DFT results

crystal & space group & case & experiment & method & remark & result \\
\hline
monoclinic PaInPb2S6 & P21/c & - & - & GGA-PBEsol & - & static dielectric constant ε0 50.5 \\
rhombohedral W4AlLiSi7N16 & R3m & - & - & r²SCAN & - & formation energy from the elements -1.12 eV/atom \\
hexagonal BiHf2S & P63/mmc & - & - & r²SCAN & - & shear modulus 56 GPa; Young's modulus 144 GPa \\
hexagonal NbKS2 & P63/mmc & - & - & r2SCAN+rVV10, without spin-orbit coupling, over all directions & - & effective mass of electrons 0.91 m₀ \\
cubic TcWTa2 & Fm-3m & - & - & r²SCAN & - & transport spin polarization (negative if minority spins dominate) 0.00 %; lowest plasma frequency ωp along any direction 6.66 eV; maximum directional plasma frequency ωp,max 6.66 eV; ρ0λ 8.8 10⁻¹⁶ Ω m²; best-axis ρλ product 8.8 10⁻¹⁶ Ω m²; ρ0λ along the worst transport axis 8.8 10⁻¹⁶ Ω m² \\
orthorhombic InSc3O2 & Pmmn & - & - & r²SCAN & - & shear modulus 31 GPa; Young's modulus 82 GPa \\
InOBr & Pmmn & - & - & HSE06+D3 & - & formation energy from the elements -1.37 eV/atom \\
rhombohedral W2V2O11 & R-3m & - & - & a learned potential, harmonic, on a structure that the potential relaxed and DFT didn't & - & lowest Γ-point optical phonon frequency from a machine-learned potential (negative if imaginary) -260 1/cm; highest Γ-point phonon frequency without LO-TO splitting (machine-learning potential) 1070 1/cm; phonon ω_min over cell-doubling q (ML potential, < 0 if imaginary) -263 1/cm; MLIP minimum phonon frequency ω_min (negative if imaginary, otherwise 0) -263 1/cm; phonon ω_max (MLIP) 1077 1/cm \\
Mo4Al3Ge5 & P3212 & - & - & r²SCAN & - & B0 178 GPa \\
hexagonal MoNiN2 & P63/mmc & compare: mixture & - & RPBE & - & V_RPBE 9.65 Å^3/atom; RPBE enthalpy of formation ΔHf at 0 K 0.044 eV/atom; maximum atomic moment m_max at the RPBE level 0.88 μB \\
TiSn4S6 & Cc & (111) surface & - & r2SCAN+rVV10 & - & surface energy γ 0.27 J/m² \\
(10-11)-oriented AlB2-type NbB2 surface & P6/mmm & - & NbB2 (P6/mmm): work function = 3.65 eV (thermionic emission) & r²SCAN & - & work function Φ 4.36 eV \\
(20-21)-oriented trigonal SnIn2 surface & P-3m1 & - & - & r2SCAN+rVV10 & perhaps lowered by a distortion & surface energy γ 0.44 J/m² \\
CaNd3Sc4Te8 & P63mc & - & - & r2SCAN, from the optical spectrum & - & plasma frequency of the conduction electrons 1.94 eV \\
Ag2AuGe2Si3P6 & I-42m & temperature: 300 & - & derived from AMSET without the carriers' screening of phonons (r2SCAN's bands fitted to HSE06's, with spin-orbit coupling), and from the phonons' Boltzmann equation (r2SCAN) & - & ZT_max (p-type, T = 900 K, κph scaled from 300 K) 6.00 \\
tetragonal Sn2Ir2Ba & P4/nmm & - & - & r²SCAN & - & net magnetic moment μ 0.00 μB per atom \\
YV(BO3)2 & R-3 & temperature: 300 & - & r²SCAN & without scattering by spins & lattice contribution to the thermal conductivity at 300 K, maximized over direction (Boltzmann equation, r2SCAN functional) 9.39 W m-1 K-1; directionally averaged lattice thermal conductivity κl at 300 K for a monoisotopic composition (Peierls–Boltzmann equation, r2SCAN) 9.08 W m-1 K-1; r2SCAN-BTE κl ∥ a at 300 K 9.39 W m-1 K-1; component of the lattice thermal conductivity tensor along b at 300 K (DFT-r2SCAN, BTE) 9.39 W m-1 K-1; c-axis lattice thermal conductivity at 300 K from the Boltzmann transport equation with r2SCAN 8.18 W m-1 K-1 \\
Li4NiGa2 & R-3m & (0001) surface, no spin & - & r²SCAN & - & surface energy γ 0.59 J/m² \\
CaCl2-type CaBr2 & Pnnm & - & - & r2SCAN+rVV10 & - & net magnetic moment μ 0.00 μB per atom \\
Cs7Ag4 & P3 & (11-24) surface & - & r²SCAN & perhaps lowered by a distortion & surface energy γ 0.13 J/m² \\
HfIr6InB & P4/mmm & - & - & r²SCAN & - & net magnetic moment μ 0.00 μB per atom \\
monoclinic TaTiNdO6 & C2 & - & - & r2SCANh, of the electrons alone, at long wavelengths & - & birefringence 0.237; index of refraction (n) 2.093 \\
tetragonal DySF & P4/nmm & - & - & r2SCAN+rVV10 & - & formation energy from the elements -3.44 eV/atom \\
HfOCl2 & Immm & - & - & r2SCAN+rVV10 & - & crystal density 5.12 g/cm^3; ΔE vs. competing phases 169 meV per atom; cohesive energy 5.67 eV/atom \\
hexagonal SiP2O7 & P63/m & - & - & HSE & - & calculated electronic band gap 8.18 eV \\
LiAl3GeSb2 & P3m1 & - & - & r²SCAN & - & calculated electronic band gap 0.95 eV \\
orthorhombic Sc4As3Te & Cmmm & - & - & r2SCAN+rVV10 & - & net magnetic moment μ 0.00 μB per atom \\
InAs2O6 & P-31m & - & - & r2SCAN+rVV10, from the Fermi surface & - & average plasma frequency ωp 2.72 eV \\
Ca2Y2Sc2ZrTiO12 & Pc & - & - & HSE & - & calculated band gap with SOC 5.02 eV \\
YAlO3 & Pnma & - & electronic permittivity = 3.625 (orthorhombic distorted perovskite (Pbnm), single crystal, along b, 300 K, spectroscopic ellipsometry) & r²SCAN & - & r2SCAN high-frequency relative permittivity 3.84 \\
tetragonal Al2Fe5Si6 & I-4 & - & - & r²SCAN & - & net magnetic moment μ 0.00 μB per atom \\
monoclinic NaP4N7 & C2/c & - & - & r2SCAN+rVV10 & - & crystal density 3.11 g/cm^3; ΔE vs. competing phases -47 meV per atom; cohesive energy 4.74 eV/atom \\